Relaxed structures from a DFT study of Zn on Ge's site in GeSi (F-43m)

They can include metastable forms and reference structures, such as a clean host or a free molecule. Learned potentials proposed many of the starting structures, and made any amorphous part.

A periodic cell (Ge26Si27Zn, charge -2), relaxed in r2SCAN with forces of up to 0.13 eV/Å left:
54
Lattice="-8.3202 0 8.3202 0 8.3202 8.3202 -8.3202 8.3202 0" pbc="T T T"
Si -6.935 6.943 4.127
Si -9.712 9.72 4.146
Si -4.162 4.179 4.159
Ge -5.554 5.566 5.548
Ge -8.322 8.317 5.535
Ge -2.766 2.787 5.553
Si -6.924 4.146 6.924
Si -9.707 6.933 6.934
Si -4.133 6.94 6.934
Si -12.492 9.72 6.927
Si -6.931 9.711 6.931
Si -9.702 12.517 6.939
Ge -8.319 5.527 8.319
Ge -11.104 8.319 8.319
Ge -5.537 8.317 8.323
Ge -8.319 11.102 8.32
Zn -8.313 16.6 8.328
Ge -13.883 11.071 8.353
Ge -11.08 13.881 8.366
Si -15.325 9.657 9.634
Si -9.715 4.147 9.715
Si -12.51 6.941 9.704
Si -6.933 6.931 9.708
Si -9.707 9.711 9.71
Si -4.148 9.72 9.714
Si -12.484 12.472 9.69
Si -6.939 12.521 9.701
Si -9.677 15.319 9.671
Ge -11.09 5.566 11.088
Ge -8.317 8.317 11.105
Ge -13.894 8.37 11.063
Ge -16.607 11.072 11.076
Ge -11.102 11.089 11.107
Ge -5.557 11.108 11.084
Ge -13.866 13.847 11.097
Ge -8.37 13.884 11.076
Ge -11.093 16.61 11.093
Si -9.706 6.94 12.51
Si -12.477 9.676 12.484
Si -6.927 9.721 12.495
Si -15.273 12.473 12.479
Si -9.683 12.469 12.488
Si -12.479 15.255 12.482
Ge -11.063 8.366 13.899
Ge -13.855 11.091 13.858
Ge -8.354 11.065 13.889
Ge -11.092 13.845 13.866
Ge -16.595 13.883 13.885
Ge -13.867 16.61 13.868
Si -9.628 9.645 15.334
Si -12.471 12.47 15.276
Si -15.287 15.319 15.287
Ge -11.073 11.067 16.608
Ge -13.883 13.882 16.591

A periodic cell (Ge26Si27Zn), relaxed in r2SCAN with forces of up to 0.18 eV/Å left:
54
Lattice="-8.3202 0 8.3202 0 8.3202 8.3202 -8.3202 8.3202 0" pbc="T T T"
Ge -2.742 0.01 2.734
Si -6.928 6.941 4.134
Si -9.695 9.709 4.139
Si -4.163 4.163 4.152
Ge -2.781 2.769 5.533
Ge -11.091 5.555 5.544
Ge -5.551 5.564 5.538
Ge -8.315 8.325 5.535
Si -6.932 4.149 6.922
Si -9.704 6.939 6.932
Si -4.144 6.939 6.916
Si -12.497 9.708 6.938
Si -6.928 9.71 6.922
Si -9.715 12.471 6.918
Zn -8.314 0.025 8.317
Ge -8.322 5.544 8.313
Ge -2.77 5.555 8.321
Ge -11.102 8.325 8.319
Ge -5.541 8.324 8.308
Ge -13.881 11.099 8.344
Ge -8.321 11.101 8.312
Si -9.713 4.148 9.704
Si -12.501 6.941 9.707
Si -6.939 6.938 9.695
Si -15.306 9.655 9.653
Si -9.713 9.71 9.704
Si -4.148 9.71 9.688
Si -12.486 12.473 9.697
Si -6.93 12.476 9.704
Si -9.66 15.228 9.651
Ge -11.098 5.563 11.084
Ge -5.549 5.559 11.084
Ge -8.327 8.324 11.092
Ge -13.885 8.374 11.07
Ge -16.609 11.101 11.074
Ge -11.102 11.105 11.098
Ge -5.545 11.092 11.089
Ge -8.334 13.877 11.083
Si -9.718 6.939 12.488
Si -12.478 9.68 12.475
Si -6.947 9.711 12.485
Si -15.255 12.471 12.468
Si -9.699 12.473 12.481
Si -12.478 15.247 12.474
Ge -8.313 5.553 13.859
Ge -5.581 8.329 13.889
Ge -11.074 8.372 13.879
Ge -13.853 11.104 13.853
Ge -8.354 11.094 13.877
Si -9.647 9.645 15.3
Si -12.469 12.47 15.257
Si -15.303 15.223 15.287
Ge -11.073 11.089 16.604
Ge -13.872 13.876 16.622

A periodic cell (Ge26Si27Zn, atomic moments summing to 1.1 μB), relaxed in r2SCAN:
54
Lattice="-8.3202 0 8.3202 0 8.3202 8.3202 -8.3202 8.3202 0" pbc="T T T"
Ge -2.786 0.024 2.776
Ge -8.331 5.567 2.765
Si -4.161 4.169 4.151
Si -6.929 6.937 4.157
Si -9.706 9.714 4.166
Ge -5.538 0.021 5.527
Ge -2.769 2.796 5.544
Ge -5.552 5.542 5.545
Ge -8.32 8.319 5.545
Si -6.941 4.139 6.922
Si -9.704 6.93 6.931
Si -4.165 6.942 6.919
Si -12.468 9.714 6.926
Si -6.937 9.711 6.932
Si -9.702 12.504 6.931
Ge -8.322 5.53 8.311
Ge -13.869 5.568 8.303
Ge -2.769 5.575 8.316
Ge -11.09 8.32 8.315
Ge -5.551 8.318 8.315
Ge -13.88 11.072 8.318
Ge -8.321 11.108 8.313
Si -9.708 4.138 9.693
Si -12.475 6.936 9.704
Si -6.942 6.93 9.694
Si -15.251 9.64 9.707
Si -9.703 9.712 9.697
Si -4.17 9.717 9.695
Si -12.482 12.471 9.7
Si -6.937 12.504 9.694
Si -9.71 15.278 9.72
Ge -11.086 5.542 11.08
Ge -5.553 5.543 11.079
Ge -13.854 8.33 11.099
Ge -8.322 8.319 11.084
Ge -16.631 11.073 11.076
Ge -11.092 11.094 11.088
Ge -5.554 11.113 11.08
Si -9.714 6.939 12.47
Si -12.479 9.705 12.476
Si -6.939 9.717 12.465
Si -15.253 12.472 12.472
Si -9.701 12.475 12.476
Si -12.481 15.238 12.472
Ge -8.312 5.573 13.863
Ge -11.099 8.338 13.855
Ge -13.868 11.094 13.864
Ge -8.346 11.073 13.867
Ge -11.091 13.863 13.862
Si -15.238 15.278 15.244
Si -9.699 9.646 15.253
Si -12.476 12.474 15.25
Zn -8.329 8.336 16.623
Ge -11.087 11.074 16.612

A periodic cell (Ge26Si27Zn, charge -1, atomic moments summing to 0.6 μB), relaxed in r2SCAN:
54
Lattice="-8.3202 0 8.3202 0 8.3202 8.3202 -8.3202 8.3202 0" pbc="T T T"
Ge -5.553 2.785 2.768
Si -6.937 6.948 4.137
Si -9.707 9.722 4.145
Si -4.166 4.179 4.155
Ge -2.78 2.784 5.54
Ge -11.093 5.549 5.547
Ge -5.555 5.569 5.542
Ge -8.324 8.328 5.536
Si -6.931 4.159 6.926
Si -9.706 6.943 6.933
Si -4.147 6.944 6.927
Si -12.495 9.721 6.935
Si -6.933 9.714 6.928
Si -9.713 12.493 6.927
Zn -8.317 0.007 8.322
Ge -8.321 5.546 8.318
Ge -11.103 8.328 8.318
Ge -5.544 8.325 8.317
Ge -13.883 11.095 8.345
Ge -8.324 11.103 8.315
Ge -11.092 13.877 8.337
Si -9.714 4.159 9.709
Si -12.503 6.948 9.704
Si -6.936 6.94 9.705
Si -15.306 9.669 9.656
Si -9.711 9.715 9.707
Si -4.155 9.72 9.7
Si -12.487 12.477 9.699
Si -6.938 12.496 9.702
Si -9.673 15.259 9.666
Ge -5.548 5.549 11.092
Ge -11.098 5.569 11.087
Ge -8.323 8.325 11.097
Ge -2.758 8.321 11.071
Ge -13.887 8.368 11.073
Ge -16.615 11.095 11.077
Ge -11.102 11.099 11.102
Ge -8.346 13.877 11.085
Si -9.712 6.944 12.494
Si -12.48 9.686 12.481
Si -6.939 9.72 12.487
Si -15.263 12.477 12.473
Si -9.698 12.477 12.487
Si -12.48 15.257 12.479
Ge -5.569 8.32 13.882
Ge -11.076 8.364 13.885
Ge -13.858 11.1 13.858
Ge -8.348 11.089 13.881
Ge -16.622 13.876 13.868
Si -9.654 9.663 15.304
Si -12.473 12.476 15.262
Si -15.295 15.259 15.286
Ge -11.08 11.089 16.613
Ge -13.876 13.877 16.614

A periodic cell (Ge63Si64Zn), relaxed in r2SCAN:
128
Lattice="-11.0936 0 11.0936 0 11.0936 11.0936 -11.0936 11.0936 0" pbc="T T T"
Ge -2.726 0.005 2.727
Ge -5.54 2.769 2.77
Ge -8.318 5.541 2.775
Si -9.699 9.71 4.143
Si -12.462 12.483 4.142
Si -4.16 4.156 4.16
Si -6.935 6.934 4.159
Ge -5.547 0.001 5.547
Ge -2.769 2.769 5.54
Ge -11.097 5.551 5.544
Ge -5.547 5.552 5.546
Ge -13.863 8.33 5.545
Ge -8.324 8.328 5.543
Ge -11.085 11.096 5.537
Ge -8.324 2.77 5.554
Si -6.934 4.156 6.934
Si -9.707 6.932 6.932
Si -4.16 6.933 6.934
Si -12.475 9.714 6.93
Si -6.929 9.705 6.928
Si -15.256 12.477 6.932
Si -9.706 12.479 6.932
Si -12.482 15.249 6.927
Ge -5.555 2.769 8.325
Ge -8.322 5.549 8.322
Ge -2.777 5.541 8.317
Ge -13.863 5.553 8.325
Ge -16.643 8.33 8.325
Ge -11.094 8.325 8.318
Ge -5.543 8.327 8.323
Ge -13.869 11.094 8.319
Ge -8.317 11.094 8.318
Ge -11.093 13.87 8.319
Ge -8.368 0.005 8.367
Si -9.707 4.143 9.707
Si -12.475 6.936 9.713
Si -6.932 6.933 9.707
Si -15.258 9.714 9.713
Si -9.706 9.707 9.707
Si -4.143 9.71 9.699
Si -18.047 12.483 9.725
Si -12.483 12.479 9.705
Si -6.931 12.479 9.706
Si -15.261 15.249 9.706
Si -9.705 15.253 9.705
Si -12.487 18.017 9.7
Zn -11.092 0.05 11.096
Ge -11.093 5.54 11.093
Ge -16.644 5.552 11.09
Ge -5.543 5.552 11.097
Ge -13.87 8.325 11.094
Ge -8.317 8.325 11.095
Ge -16.652 11.097 11.102
Ge -11.093 11.097 11.094
Ge -5.535 11.096 11.086
Ge -19.422 13.875 11.13
Ge -13.869 13.87 11.094
Ge -8.319 13.869 11.093
Ge -11.094 16.644 11.094
Ge -13.861 19.415 11.101
Si -12.427 20.772 12.43
Si -12.48 4.144 12.48
Si -15.256 6.932 12.48
Si -9.712 6.936 12.475
Si -18.045 9.711 12.488
Si -12.481 9.707 12.481
Si -6.928 9.714 12.475
Si -20.831 12.444 12.454
Si -15.255 12.479 12.482
Si -9.705 12.479 12.482
Si -4.141 12.483 12.463
Si -6.927 15.249 12.48
Si -18.027 15.259 12.48
Si -12.483 15.253 12.482
Si -15.257 18.021 12.479
Si -9.701 18.018 12.486
Ge -13.865 5.549 13.866
Ge -8.322 5.557 13.865
Ge -16.645 8.327 13.863
Ge -11.092 8.325 13.87
Ge -5.543 8.331 13.864
Ge -19.418 11.134 13.864
Ge -13.87 11.094 13.871
Ge -8.318 11.093 13.869
Ge -22.151 13.878 13.861
Ge -16.643 13.872 13.868
Ge -11.094 13.869 13.869
Ge -13.87 16.646 13.872
Ge -11.101 19.414 13.864
Si -15.232 20.801 15.233
Si -12.48 6.932 15.255
Si -15.259 9.705 15.258
Si -9.713 9.714 15.259
Si -18.023 12.473 15.258
Si -12.481 12.479 15.256
Si -6.932 12.476 15.256
Si -15.256 15.248 15.258
Si -9.706 15.25 15.259
Si -20.802 15.26 15.256
Si -18.029 18.029 15.252
Si -12.478 18.021 15.258
Ge -11.09 5.552 16.644
Ge -13.864 8.326 16.644
Ge -8.323 8.33 16.644
Ge -16.64 11.107 16.641
Ge -19.412 13.872 16.637
Ge -13.867 13.872 16.646
Ge -16.639 16.653 16.642
Ge -11.101 11.096 16.652
Si -12.489 9.709 18.043
Si -15.256 12.472 18.024
Si -9.724 12.485 18.045
Si -18.022 15.247 18.025
Si -12.476 15.259 18.026
Si -20.801 18.02 18.023
Si -15.249 18.029 18.032
Si -18.048 20.8 18.048
Ge -13.863 11.132 19.418
Ge -16.634 13.871 19.415
Ge -11.129 13.874 19.423
Ge -19.409 16.646 19.411
Ge -22.181 19.413 19.417
Si -12.448 12.44 20.829
Si -15.253 15.258 20.805
Si -18.024 18.022 20.803
Si -20.856 20.773 20.85
Ge -13.856 13.872 22.152
Ge -19.421 19.417 22.18

A periodic cell (Ge63Si64Zn, charge -1, atomic moments summing to 0.6 μB), relaxed in r2SCAN:
128
Lattice="-11.0936 0 11.0936 0 11.0936 11.0936 -11.0936 11.0936 0" pbc="T T T"
Si -9.704 9.712 4.137
Si -12.47 12.484 4.139
Si -4.159 4.16 4.159
Si -6.935 6.937 4.159
Ge -5.546 -0.001 5.547
Ge -5.547 5.55 5.547
Ge -13.864 8.323 5.545
Ge -8.326 8.329 5.54
Ge -11.09 11.093 5.533
Ge -13.862 13.861 5.54
Si -6.935 4.16 6.934
Si -9.706 6.934 6.929
Si -4.159 6.936 6.934
Si -12.476 9.713 6.929
Si -6.93 9.708 6.929
Si -15.255 12.481 6.932
Si -9.708 12.48 6.928
Si -12.482 15.254 6.927
Ge -13.865 5.547 8.322
Ge -8.324 5.547 8.324
Ge -16.642 8.323 8.322
Ge -11.093 8.321 8.318
Ge -5.542 8.328 8.325
Ge -13.868 11.094 8.319
Ge -8.317 11.096 8.318
Ge -16.648 13.861 8.325
Ge -11.092 13.869 8.318
Ge -13.866 16.638 8.321
Si -9.707 4.144 9.707
Si -12.476 6.933 9.71
Si -6.93 6.934 9.706
Si -15.257 9.713 9.711
Si -9.705 9.708 9.705
Si -4.138 9.711 9.703
Si -18.048 12.483 9.717
Si -12.481 12.483 9.706
Si -6.928 12.479 9.708
Si -15.259 15.254 9.705
Si -9.707 15.257 9.707
Si -12.484 18.033 9.703
Zn -11.091 0.026 11.096
Ge -11.093 5.538 11.094
Ge -13.868 8.322 11.094
Ge -8.318 8.322 11.094
Ge -16.653 11.094 11.097
Ge -11.093 11.095 11.094
Ge -5.532 11.093 11.09
Ge -19.423 13.866 11.127
Ge -13.869 13.869 11.094
Ge -8.317 13.869 11.093
Ge -16.639 16.641 11.099
Ge -11.093 16.649 11.093
Ge -13.858 19.417 11.113
Si -20.839 12.446 12.444
Si -12.434 20.802 12.434
Si -12.48 4.144 12.48
Si -15.257 6.934 12.481
Si -9.71 6.934 12.477
Si -18.049 9.712 12.482
Si -12.481 9.709 12.482
Si -6.929 9.713 12.476
Si -15.258 12.48 12.479
Si -9.706 12.483 12.481
Si -4.139 12.484 12.47
Si -18.028 15.256 12.475
Si -12.479 15.257 12.479
Si -6.928 15.254 12.482
Si -15.256 18.024 12.475
Si -9.704 18.034 12.483
Ge -13.835 22.175 13.836
Ge -13.863 5.547 13.863
Ge -8.32 5.548 13.866
Ge -16.647 8.329 13.861
Ge -11.093 8.322 13.869
Ge -5.544 8.323 13.865
Ge -19.424 11.133 13.856
Ge -13.869 11.096 13.87
Ge -8.319 11.093 13.868
Ge -22.153 13.867 13.858
Ge -16.646 13.868 13.869
Ge -11.094 13.869 13.87
Ge -5.539 13.861 13.862
Ge -13.868 16.644 13.87
Ge -8.322 16.64 13.866
Ge -11.114 19.417 13.859
Si -15.242 20.803 15.243
Si -12.48 6.934 15.257
Si -15.258 9.708 15.257
Si -9.711 9.713 15.258
Si -18.026 12.469 15.254
Si -12.479 12.479 15.259
Si -6.932 12.481 15.255
Si -15.253 15.248 15.255
Si -20.806 15.257 15.253
Si -9.705 15.255 15.259
Si -18.028 18.028 15.252
Si -12.474 18.024 15.257
Ge -13.862 8.328 16.646
Ge -8.322 8.323 16.643
Ge -16.64 11.105 16.64
Ge -19.412 13.868 16.635
Ge -13.867 13.867 16.648
Ge -8.325 13.861 16.647
Ge -22.18 16.641 16.641
Ge -16.64 16.643 16.641
Ge -11.1 16.641 16.64
Ge -11.097 11.093 16.655
Si -12.484 9.71 18.049
Si -15.253 12.468 18.028
Si -9.716 12.484 18.048
Si -18.026 15.248 18.028
Si -12.472 15.256 18.029
Si -20.806 18.024 18.024
Si -15.251 18.028 18.03
Si -18.037 20.803 18.038
Ge -13.855 11.132 19.426
Ge -16.633 13.867 19.413
Ge -11.127 13.865 19.425
Ge -19.411 16.644 19.412
Ge -22.167 19.417 19.421
Ge -19.444 22.175 19.444
Si -12.44 12.442 20.839
Si -15.251 15.256 20.807
Si -18.023 18.024 20.806
Si -20.848 20.802 20.845
Ge -13.855 13.864 22.154
Ge -16.64 16.641 22.182
Ge -19.422 19.418 22.166

A periodic cell (Ge63Si64Zn, charge +1, atomic moments summing to 0.5 μB), relaxed in r2SCAN:
128
Lattice="-11.0936 0 11.0936 0 11.0936 11.0936 -11.0936 11.0936 0" pbc="T T T"
Ge -2.765 0.017 2.762
Ge -5.548 2.778 2.771
Ge -8.322 5.553 2.772
Ge -11.097 8.34 2.769
Si -4.161 4.158 4.158
Si -6.934 6.934 4.158
Si -9.699 9.707 4.164
Si -12.474 12.48 4.164
Ge -5.548 0.013 5.546
Ge -8.323 2.778 5.545
Ge -2.774 2.781 5.547
Ge -11.097 5.552 5.543
Ge -5.548 5.553 5.546
Ge -13.867 8.328 5.544
Ge -11.088 11.096 5.549
Ge -8.32 8.32 5.552
Si -6.935 4.158 6.932
Si -9.71 6.927 6.934
Si -4.161 6.934 6.933
Si -12.479 9.708 6.933
Si -6.933 9.705 6.932
Si -15.253 12.479 6.934
Si -9.706 12.483 6.936
Si -12.481 15.256 6.934
Ge -8.332 0.017 8.328
Ge -5.547 2.781 8.32
Ge -13.866 5.547 8.321
Ge -8.325 5.544 8.323
Ge -2.772 5.556 8.32
Ge -16.642 8.329 8.32
Ge -11.094 8.323 8.319
Ge -5.551 8.322 8.321
Ge -13.867 11.096 8.32
Ge -8.32 11.095 8.319
Ge -11.094 13.875 8.321
Si -9.718 4.139 9.707
Si -12.48 6.931 9.707
Si -6.937 6.928 9.709
Si -15.254 9.708 9.707
Si -9.709 9.705 9.707
Si -4.162 9.713 9.697
Si -18.024 12.479 9.713
Si -12.482 12.482 9.704
Si -6.937 12.482 9.704
Si -15.253 15.256 9.706
Si -9.706 15.258 9.705
Si -12.479 18.033 9.707
Zn -11.103 0.047 11.081
Ge -11.095 5.545 11.092
Ge -16.644 5.552 11.09
Ge -5.545 5.551 11.093
Ge -19.42 8.341 11.09
Ge -13.869 8.323 11.093
Ge -8.322 8.322 11.093
Ge -2.76 8.352 11.091
Ge -16.638 11.096 11.099
Ge -11.095 11.1 11.092
Ge -5.55 11.098 11.088
Ge -19.431 13.85 11.104
Ge -13.866 13.875 11.093
Ge -8.322 13.874 11.093
Ge -11.093 16.652 11.094
Si -12.479 4.139 12.47
Si -15.252 6.926 12.476
Si -9.711 6.931 12.476
Si -18.023 9.707 12.487
Si -12.481 9.705 12.478
Si -6.936 9.709 12.475
Si -20.798 12.416 12.487
Si -15.251 12.483 12.481
Si -9.707 12.482 12.48
Si -4.16 12.483 12.468
Si -18.033 15.245 12.479
Si -12.482 15.259 12.48
Si -6.933 15.255 12.479
Si -15.252 18.032 12.48
Si -9.706 18.033 12.48
Si -12.462 20.812 12.481
Ge -13.863 5.544 13.862
Ge -8.325 5.547 13.861
Ge -16.636 8.321 13.866
Ge -11.095 8.323 13.865
Ge -5.548 8.33 13.863
Ge -19.397 11.109 13.883
Ge -13.868 11.095 13.866
Ge -8.322 11.095 13.865
Ge -22.175 13.852 13.853
Ge -16.644 13.872 13.865
Ge -11.095 13.875 13.865
Ge -13.868 16.654 13.866
Si -12.483 12.483 15.249
Si -20.803 15.246 15.249
Si -18.033 18.025 15.248
Si -15.252 20.795 15.249
Si -12.477 6.928 15.25
Si -15.255 9.705 15.254
Si -9.712 9.709 15.25
Si -18.016 12.477 15.265
Si -6.937 12.478 15.25
Si -15.255 15.253 15.254
Si -9.708 15.256 15.253
Si -12.48 18.027 15.256
Ge -11.092 5.552 16.642
Ge -13.866 8.321 16.636
Ge -8.324 8.331 16.639
Ge -16.641 11.1 16.639
Ge -11.099 11.098 16.637
Ge -19.415 13.873 16.637
Ge -13.869 13.872 16.641
Ge -16.643 16.652 16.637
Si -12.49 9.712 18.025
Si -15.266 12.476 18.013
Si -9.719 12.483 18.026
Si -18.026 15.252 18.025
Si -12.479 15.252 18.023
Si -20.801 18.03 18.026
Si -15.251 18.023 18.029
Si -18.031 20.795 18.029
Ge -11.093 8.349 19.423
Ge -13.882 11.119 19.398
Ge -16.639 13.872 19.412
Ge -11.123 13.859 19.418
Ge -19.414 16.653 19.412
Si -12.477 12.425 20.801
Si -15.255 15.251 20.8
Si -18.025 18.027 20.799
Si -20.804 20.811 20.815
Ge -13.861 13.858 22.16

A periodic cell (Ge63Si64Zn, charge -2), relaxed in r2SCAN:
128
Lattice="-11.0936 0 11.0936 0 11.0936 11.0936 -11.0936 11.0936 0" pbc="T T T"
Zn -0.002 0 0.001
Si -9.712 9.714 4.139
Si -12.48 12.481 4.136
Si -4.159 4.162 4.158
Si -6.935 6.938 4.158
Ge -11.098 5.549 5.547
Ge -5.547 5.55 5.546
Ge -8.329 8.331 5.538
Ge -11.099 11.097 5.538
Ge -13.86 13.863 5.54
Si -6.935 4.162 6.934
Si -9.704 6.935 6.931
Si -4.159 6.938 6.934
Si -12.484 9.707 6.928
Si -6.934 9.707 6.932
Si -15.257 12.487 6.929
Si -9.709 12.482 6.927
Si -12.484 15.26 6.932
Ge -8.327 5.544 8.327
Ge -11.095 8.322 8.319
Ge -5.54 8.332 8.326
Ge -13.87 11.097 8.318
Ge -8.32 11.099 8.319
Ge -16.647 13.863 8.328
Ge -11.093 13.872 8.318
Ge -13.858 16.653 8.329
Si -9.709 4.142 9.708
Si -12.481 6.93 9.706
Si -6.931 6.935 9.702
Si -15.259 9.707 9.704
Si -9.706 9.708 9.706
Si -4.141 9.713 9.71
Si -18.05 12.482 9.707
Si -12.483 12.485 9.704
Si -6.928 12.481 9.709
Si -15.255 15.26 9.703
Si -9.707 15.263 9.706
Si -12.477 18.055 9.71
Ge -11.094 5.541 11.094
Ge -5.548 5.549 11.098
Ge -13.869 8.321 11.093
Ge -8.319 8.321 11.095
Ge -16.65 11.097 11.088
Ge -11.094 11.098 11.094
Ge -5.539 11.095 11.098
Ge -19.43 13.856 11.127
Ge -13.869 13.872 11.095
Ge -8.319 13.872 11.092
Ge -11.095 16.654 11.093
Ge -13.856 19.432 11.129
Si -20.844 12.435 12.435
Si -12.434 20.844 12.434
Si -12.479 4.142 12.478
Si -15.257 6.935 12.483
Si -9.705 6.93 12.482
Si -18.047 9.714 12.476
Si -12.482 9.708 12.482
Si -6.929 9.706 12.484
Si -15.26 12.482 12.478
Si -9.705 12.485 12.482
Si -4.138 12.481 12.479
Si -18.028 15.253 12.466
Si -12.481 15.262 12.48
Si -6.933 15.26 12.483
Si -15.252 18.028 12.467
Si -9.711 18.054 12.475
Ge -22.154 13.854 13.85
Ge -13.85 22.154 13.849
Ge -13.86 5.544 13.859
Ge -16.649 8.332 13.859
Ge -11.093 8.321 13.869
Ge -19.427 11.13 13.854
Ge -13.868 11.099 13.868
Ge -8.318 11.096 13.87
Ge -16.647 13.871 13.869
Ge -11.096 13.871 13.868
Ge -5.541 13.864 13.859
Ge -19.412 16.633 13.87
Ge -13.871 16.648 13.871
Ge -8.33 16.654 13.858
Ge -16.631 19.412 13.871
Ge -11.129 19.43 13.855
Si -12.484 6.934 15.256
Si -15.255 9.707 15.254
Si -9.704 9.707 15.258
Si -18.027 12.47 15.253
Si -12.478 12.481 15.26
Si -6.93 12.487 15.256
Si -20.815 15.252 15.252
Si -15.254 15.253 15.254
Si -9.704 15.259 15.254
Si -18.031 18.031 15.251
Si -12.468 18.028 15.253
Si -15.251 20.818 15.251
Ge -11.089 5.549 16.64
Ge -13.86 8.332 16.648
Ge -16.641 11.098 16.64
Ge -19.412 13.871 16.634
Ge -13.869 13.87 16.646
Ge -8.328 13.864 16.646
Ge -16.641 16.645 16.64
Ge -13.871 19.413 16.632
Ge -16.641 22.182 16.641
Ge -11.089 11.096 16.65
Ge -19.411 19.413 16.65
Si -12.477 9.713 18.048
Si -15.254 12.47 18.027
Si -9.707 12.482 18.049
Si -18.028 15.253 18.027
Si -12.467 15.253 18.028
Si -20.814 18.03 18.029
Si -15.251 18.03 18.03
Si -18.03 20.817 18.031
Ge -13.855 11.13 19.427
Ge -16.635 13.871 19.412
Ge -11.127 13.856 19.429
Ge -19.41 16.649 19.41
Ge -13.87 16.633 19.412
Ge -22.152 19.433 19.427
Ge -16.65 19.412 19.411
Ge -19.431 22.155 19.431
Si -12.435 12.436 20.843
Si -15.252 15.252 20.815
Si -18.029 18.03 20.814
Si -20.847 20.848 20.848
Ge -13.851 13.854 22.154
Ge -16.64 16.642 22.182
Ge -19.427 19.433 22.153

A periodic cell (Ge26Si27Zn, charge +1, net moment 1 μB), relaxed in HSE06 with forces of up to 0.14 eV/Å left:
54
Lattice="-8.3202 0 8.3202 0 8.3202 8.3202 -8.3202 8.3202 0" pbc="T T T"
Ge -2.769 0.053 2.76
Ge -8.305 5.552 2.783
Si -4.162 4.162 4.152
Si -6.921 6.937 4.165
Si -9.694 9.715 4.166
Ge -5.556 0.054 5.543
Ge -2.773 2.784 5.54
Ge -5.551 5.537 5.548
Ge -11.089 5.558 5.546
Ge -8.314 8.32 5.545
Si -6.947 4.142 6.923
Si -9.7 6.937 6.934
Si -4.169 6.945 6.911
Si -12.469 9.714 6.94
Si -6.934 9.714 6.927
Si -9.705 12.481 6.927
Zn -8.335 0.06 8.296
Ge -5.561 2.768 8.315
Ge -8.322 5.537 8.312
Ge -13.855 5.554 8.331
Ge -2.776 5.568 8.293
Ge -11.09 8.32 8.32
Ge -5.552 8.32 8.308
Ge -8.319 11.103 8.314
Si -9.708 4.142 9.689
Si -12.469 6.937 9.713
Si -6.944 6.938 9.69
Si -15.223 9.657 9.739
Si -9.707 9.714 9.698
Si -4.168 9.718 9.679
Si -12.487 12.472 9.708
Si -6.933 12.48 9.701
Si -9.725 15.194 9.748
Ge -8.314 2.77 11.077
Ge -11.086 5.537 11.083
Ge -5.556 5.559 11.077
Ge -13.846 8.326 11.108
Ge -8.326 8.321 11.081
Ge -11.095 11.101 11.087
Ge -5.547 11.099 11.086
Si -9.722 6.944 12.464
Si -12.48 9.708 12.474
Si -6.955 9.72 12.464
Si -15.247 12.473 12.469
Si -9.712 12.476 12.477
Si -12.481 15.234 12.473
Ge -11.107 8.34 13.847
Ge -8.337 5.566 13.854
Ge -13.867 11.101 13.86
Ge -8.351 11.092 13.864
Si -9.722 9.665 15.224
Si -12.474 12.474 15.241
Si -15.21 15.193 15.223
Ge -11.087 11.09 16.608

A periodic cell (Ge26Si27Zn, charge -1, net moment 1 μB), relaxed in HSE06:
54
Lattice="-8.3202 0 8.3202 0 8.3202 8.3202 -8.3202 8.3202 0" pbc="T T T"
Ge -2.757 0.007 2.751
Ge -5.548 2.776 2.772
Si -6.929 6.95 4.136
Si -9.701 9.725 4.146
Si -4.165 4.181 4.154
Ge -2.782 2.777 5.538
Ge -11.093 5.546 5.547
Ge -5.555 5.564 5.546
Ge -8.32 8.324 5.536
Ge -5.57 0.007 5.563
Si -6.933 4.157 6.927
Si -9.707 6.944 6.933
Si -4.145 6.948 6.921
Si -12.494 9.724 6.939
Si -6.933 9.717 6.928
Si -9.715 12.488 6.925
Zn -8.317 0.014 8.322
Ge -8.323 5.542 8.318
Ge -11.104 8.323 8.32
Ge -5.542 8.323 8.314
Ge -13.879 11.098 8.348
Ge -8.323 11.101 8.317
Ge -11.096 13.87 8.328
Si -9.714 4.156 9.708
Si -6.938 6.944 9.702
Si -12.504 6.95 9.711
Si -15.298 9.684 9.666
Si -9.712 9.716 9.708
Si -4.151 9.725 9.693
Si -12.484 12.481 9.7
Si -6.934 12.493 9.706
Si -9.683 15.238 9.675
Ge -5.549 5.549 11.09
Ge -11.094 5.564 11.085
Ge -8.326 8.323 11.099
Ge -13.886 8.372 11.075
Ge -16.612 11.099 11.082
Ge -11.102 11.098 11.102
Ge -8.339 13.873 11.089
Si -9.718 6.948 12.495
Si -12.481 9.69 12.479
Si -6.946 9.725 12.489
Si -15.26 12.481 12.476
Si -9.699 12.481 12.482
Si -12.481 15.256 12.48
Ge -11.079 8.369 13.882
Ge -13.858 11.097 13.857
Ge -8.354 11.094 13.879
Ge -16.631 13.87 13.863
Si -9.663 9.674 15.295
Si -12.478 12.481 15.26
Si -15.288 15.237 15.276
Ge -11.081 11.094 16.606
Ge -13.871 13.873 16.623
